DFT results

| compound | space group | observed | method | result |
|---|---|---|---|---|
| PdF2 | P21/c | - | r2SCAN shifted to the HSE06 gap | direct absorption edge (α = 1 μm⁻¹) 2.92 eV; calculated absorption onset energy minus bandgap 0.07 eV; direct absorption edge (α = 10 μm⁻¹) 3.09 eV; direct contribution to the absorption coefficient at 589 nm 0.00 per μm; ideal solar cell efficiency η (thickness L = 0.5 μm, direct absorption) 5.4 % |
| Zr2Ni2GaBi | I-42d | - | r²SCAN | bulk modulus divided by modulus of rigidity 1.70; longitudinal speed of sound 5.12 km/s; shear sound velocity 2.94 km/s; mean sound velocity v$_m$ 3.27 km/s; Debye temperature θ$_D$ 367 K; minimal lattice thermal conductivity (k$_{min}$) 0.87 W/m·K |
| hexagonal As$_4$CsIO$_6$ | P6/mmm, No. 191 | - | r²SCAN | r2SCAN E$_g$ w/o SOC 3.01 eV |
| tetragonal Pd$_5$V$_4$ | I4/mmm, No. 139 | - | r²SCAN | V/N 14 Å3/atom |
| cubic Pd$_{12}$Y$_4$Zn | Im-3m, No. 229 | - | r²SCAN | C11 193 GPa; C12 109 GPa; C44 42.9 GPa |
| Hf8Pd3Cu | P4/mmm | - | r²SCAN | average Bader volume per Hf atom 17.4 Å^3; average Bader volume per Pd atom 22.2 Å^3; average Bader volume per Cu atom 19.0 Å^3 |
| tetragonal Al$_2$CuSe$_4$ | I-42m, No. 121 | - | r²SCAN | n(Cu 3d) per atom summed over filled states 9.6; Cu 3d-band center vs. E$_F$ (occupied states) -1.91 eV; n(Al 3p) per atom summed over filled states 1.7; n(Se 4p) per atom summed over filled states 4.6; Se 4p-band center vs. E$_F$ (occupied states) -2.75 eV |
| orthorhombic LiPaPbS$_4$ | Imma, No. 74 | - | r2SCAN+rVV10 | V/N 27 Å3/atom |
| hexagonal CuGa$_2$GeY$_2$ | P-6m2, No. 187 | - | r²SCAN | n(Y 4d) per atom summed over filled states 2.0; Y 4d-band center vs. E$_F$ (occupied states) -2.20 eV; n(Cu 3d) per atom summed over filled states 9.7; Cu 3d-band center vs. E$_F$ (occupied states) -3.35 eV; n(Ga 4s) per atom summed over filled states 0.9; Ga 4s-band center vs. E$_F$ (occupied states) -7.34 eV |
| YSeF | P21/m | - | r²SCAN | energy separation between the two highest valence bands 0.18 eV |
| hexagonal Al$_2$Si$_2$Sr | P6$_3$/mmc, No. 194 | Al2Si2Sr (alpha, trigonal CaAl2Si2-type, P-3m1): bulk modulus 64 GPa (powder, 300 K, high-pressure synchrotron XRPD) | r²SCAN | bulk modulus K 63 GPa |
| trigonal H$_6$KNiRb | P3m1, No. 156 | - | r2SCAN+rVV10 | m$_h$* (ab plane) 3.1 m_e; effective hole mass along the crystallographic c axis 1.1 m_e |